First-principles data

Compound  Space group  System  Functional  Remark  Result  experiment
CdS4SnZr  Imma  -  r2SCAN+rVV10  -  elastic shear modulus 22 GPa; modulus of elasticity in tension 59 GPa  -
AgDySe2  I4_1md  -  HSE06 hybrid DFT  without spin-orbit coupling  valence band complexity factor Nv*K* from HSE06 6.9; hole mass mh along the lowest-mass direction with the HSE06 hybrid functional 0.29 m_0; largest principal hole effective mass (HSE06) 4.16 m_0; smallest HSE06-calculated vertical energy distance from the hole band to the next band near the VB edge 0.00 eV; assured hole Fermi surface complexity factor (HSE06) 6.9; assured hole density-of-states effective mass (HSE06) 1.51 m_0  -
AlIrSi6  R-3m  (01-18) slab  r2SCAN meta-GGA  -  surface energy per unit area 1.38 J m-2  -
Be7Pd4Si  P-3m1  spin-orbit: if heavy  isotropic Eliashberg theory in r2SCAN  -  r2SCAN superconducting transition temperature from isotropic Eliashberg theory including any spin-orbit correction 1.1 K  -
Cs3NbTe4  Pnma  -  HSE06 hybrid DFT  -  theoretical E_gap 2.08 eV  -
Dy3GaO6  Cmc2_1  -  r2SCAN meta-GGA  -  LTC in the direction of easiest heat flow at room temperature from the phonon Boltzmann equation at the r2SCAN level 7.29 W/mK  -
Ca2O12Pb2Ti3Zr  P1  (-111) slab  r2SCAN meta-GGA  -  surface energy per unit area 1.07 J m-2  -
Cu3O11Ta3Ti  C2  -  r2SCAN+U  -  magnetization M 0.00 μB per atom  -
antifluorite Be2C  -  temperature: 300  r2SCAN+rVV10  -  κL along c at room temperature (r2SCAN-BTE) 112.60 W/mK  thermal conductivity 21 W/(m K) (cubic, 293 K)
Ge3Si4Sr  P-3m1  -  r2SCAN meta-GGA  -  calculated density 3.85 g/cm^3; cohesive energy (E_coh) 4.17 eV atom⁻¹; electronic density of states at the Fermi level N(EF) 0.016 per eV per atom  -
Al4O12Zr3  P4/nbm  temperature: 300  Boltzmann equation in the hybrid HSE06  -  average κL at room temperature (HSE06, BTE) 7.13 W/mK; lowest principal lattice thermal conductivity (LTC) at room temperature from an HSE06 phonon BTE calculation 7.04 W/mK; max-to-min anisotropy ratio of the phonon thermal conductivity at room temperature from HSE06 BTE calculations 1.02; HSE06-BTE average phonon linewidth normalized by frequency at room temperature 1.82 %; proportion of lattice thermal conductivity due to interband phonon tunnelling at room temperature (Boltzmann transport, HSE06) 12.57 %  -
CoCsNi2O6  P-31m  -  r2SCAN+U  -  ΔHf -1.16 eV atom⁻¹  -
Ca2Pd2Zn  Immm  -  r2SCAN meta-GGA  -  magnetization M 0.00 μB per atom  -
LaO4Sr  Cm  -  r2SCAN meta-GGA  -  elastic shear modulus 27 GPa; modulus of elasticity in tension 71 GPa  -
Ag3Al3Zn5  R3m  -  r2SCAN meta-GGA  -  calculated density 7.10 g/cm^3; energy relative to competing phases 40 meV atom⁻¹; cohesive energy (E_coh) 2.43 eV atom⁻¹; electronic density of states at the Fermi level N(EF) 0.27 per eV per atom  -
C4Ta3Ti  Pm-3m  -  r2SCAN meta-GGA  -  average volume per atom 10.9 A^3/atom  -
BMoO3  R-3c  -  r2SCAN meta-GGA  -  magnetization M 0.00 μB per atom  -
Li2Sn2Te3  R-3m  (0001) slab  r2SCAN+rVV10  -  surface energy per unit area 0.35 J m-2  -
o-B3Ni4  -  -  r2SCAN meta-GGA  -  average volume per atom 8.2 A^3/atom  volume 8.36 Å³/atom (diffraction)
Ag2Cs2Cu2TaTe8V  P1  -  DD-r2SCANH with spin-orbit coupling  -  smallest vertical gap relative to the band gap Eg, both from DD-r2SCANH 0.12 eV  -
LiNi2P2  I4/mmm  (102) surface, no spin  r2SCAN meta-GGA  -  electron work function 4.25 eV  -
Hg4Na  I4/m  -  r2SCAN meta-GGA  -  bulk elastic modulus 25 GPa  -
Au3Cs  R-3m  -  r2SCAN meta-GGA  -  width of the photon-energy range with indefinite permittivity 1.25 eV; metric chroma (C*) 4; lightness in CIE L*a*b* colour space 74; a* 3; b* value 3; minimum plasma frequency over polarization directions 2.14 eV  -
CaMoO6SrV  P2_1  -  r2SCAN+U  -  average volume per atom 11.9 A^3/atom  -